Task: estimate the r²SCAN result for orthorhombic Cu3AsS4 [#31] (+0.5% (100) biaxial strain).
Answer: lattice parameter a 7.345 Å, b 6.439 Å, unit-cell edge length c 6.157 Å, ρ_calc 4.491 g cm⁻³, average nearest-neighbor distance 2.260 Å and smallest first-neighbour distance of sulfur 2.241 Å
When Cu3AsS4 (Pmn21) is measured, a = 7.426, b = 6.452, c = 6.163 Å (diffraction, on the paper's own axes). When unstrained Cu3AsS4 (enargite, Pmn21) is measured, the density is 4.4 g/cm³ (X-ray cell).

Task: estimate the r²SCAN result for rhombohedral AlBN2 [#160] ([0001] axis strained uniaxially by +0.75%).
Answer: lattice parameter a 2.845 Å, unit-cell edge length c 28.11 Å, ρ_calc 3.329 g cm⁻³, average nearest-neighbor distance 1.658 Å, smallest first-neighbour distance of aluminum 1.801 Å and longest Al bond length in the first coordination shell 1.887 Å

Task: estimate the r²SCAN result for tetragonal Be4CsP3 [#123].
Answer: lattice parameter a 3.681 Å, unit-cell edge length c 10.11 Å, ρ_calc 3.172 g cm⁻³ and average nearest-neighbor distance 2.364 Å

Q: What does r²SCAN give for NbCoMo4 [Cmm2] (+1.6% biaxial strain in the (001) plane)?
A: The lattice parameter a is 3.289 Å, the b is 4.386 Å, the unit-cell edge length c is 12.73 Å, the ρ_calc is 9.687 g cm⁻³, the average nearest-neighbor distance is 2.607 Å and the smallest first-neighbour distance of cobalt is 2.467 Å.

Task: estimate the GGA-PBEsol result for BaSrPt2Ge6 [Amm2].
Answer: lattice parameter a 6.377 Å, b 6.416 Å, unit-cell edge length c 10.11 Å, ρ_calc 8.438 g cm⁻³ and average nearest-neighbor distance 2.663 Å

Task: estimate the r²SCAN result for monoclinic Ga3In3Sb2P4 [#8] (-1.6% (001) biaxial strain).
Answer: lattice parameter a 15.34 Å, b 4.086 Å, unit-cell edge length c 9.945 Å, ρ_calc 5.090 g cm⁻³, average nearest-neighbor distance 2.458 Å and smallest first-neighbour distance of antimony 2.586 Å

Task: estimate the rVV10 result for orthorhombic SiS [#36] (+2% (010) biaxial strain).
Answer: lattice parameter a 3.423 Å, b 13.17 Å, unit-cell edge length c 4.053 Å, ρ_calc 2.186 g cm⁻³, average nearest-neighbor distance 2.194 Å and smallest first-neighbour distance of sulfur 2.194 Å
When unstrained SiS (phase not stated) is measured, the density is 1.853 g/cm³ (288 K).

Q: What does r²SCAN give for tetragonal ordered Mg0.6Zn0.4O [#139] (under 12 GPa)?
A: The lattice parameter a is 2.933 Å, the unit-cell edge length c is 20.76 Å, the ρ_calc is 5.277 g cm⁻³, the average nearest-neighbor distance is 2.056 Å, the smallest first-neighbour distance of oxygen is 2.038 Å and the longest O bond length in the first coordination shell is 2.118 Å.